First-principles data

Crystal & Space group & System & Method & Result & expt. \\
\hline
MoNi$_3$ intermetallic & Pm$\bar{3}$m & - & PBEsol+DMFT & largest lasting moment of a d shell in the paramagnet 0.725 μB; largest instantaneous moment of a d shell 1.910 μB; mass enhancement of the quasiparticles 1.516 & - \\
Hg2Ge2SeS & P21/m & 2 + 2 superlattice & hybrid DFT (HSE06) & calculated band gap 0.00 eV & - \\
HgAsP & Pbcm & 2 + 2 superlattice & DFT-PBEsol & volume 22.1 Å³/atom & - \\
BaLaLuO$_2$ (barium lanthanum lutetium oxide) & P4/mmm & (1+1) SL & DFT (r2SCAN) & volume 30.8 Å³/atom & - \\
CrFeNi$_8$ intermetallic & P4/n & (2+2) SL & DFT (r2SCAN) & density of states within about 0.4 eV of the Fermi level 1.063 states/eV per atom; spin polarisation near the Fermi level -41.14 %; largest spin moment on one atom 3.125 μB & - \\
potassium zinc cadmium fluoride K2ZnCdF6 & P4/mmm, No. 123 & 2 + 2 superlattice & DFT-PBEsol & volume 15.2 Å³/atom & - \\
ZrPtCuIn intermetallic & P4$_2$/mmc & - & DFT (r2SCAN) & volume 17.4 Å³/atom & - \\
CaCdSi2O6 & P4/mmm & 1 + 1 superlattice & DFT-PBEsol & elastic Debye temperature 780.7 K & - \\
potassium peroxide & Cmce & - & mBEEF & onset of strong absorption (10 per μm) 3.840 eV; reflectance at 589 nm 5.451 %; refractive index at 589 nm 1.609; extinction coefficient at 589 nm 0.000; refractive index at 193 nm 1.862; extinction coefficient at 193 nm 0.172 & - \\
ordered Hf$_{0.5}$Zr$_{0.5}$NiCuAl & P3m1 & (1+1) SL & MGGAC & calculated band gap 0.00 eV & - \\
LaZrCo$_2$Si$_2$ (lanthanum zirconium cobalt silicide) & P$\bar{3}$m1 & - & PBEsol+DMFT & largest lasting moment of a d shell in the paramagnet 0.262 μB; largest instantaneous moment of a d shell 1.443 μB; mass enhancement of the quasiparticles 1.334 & - \\
LuScSe$_2$ (lutetium scandium selenide) & P$\bar{6}$m2 & (2+2) SL & PET-MAD-S 1.6 (machine-learned potential) & bulk modulus 87 GPa & - \\
CsGdS$_2$ (cesium gadolinium sulfide) & R$\bar{3}$m & - & TASK & magnetic moment 1.75 μB/atom & - \\
MgNd$_2$CoCd intermetallic & P4/mmm & - & DFT-PBEsol & magnetic moment 1.39 μB/atom & - \\
ordered Hf$_{0.5}$Zr$_{0.5}$B$_2$ & P6/mmm & (1+1) SL & DFT (r2SCAN) & volume 10.1 Å³/atom & - \\
kotulskite (palladium monotelluride) & - & - & DFT (LDA) & calculated band gap 0.00 eV & band gap 0 eV (a metal, no gap) \\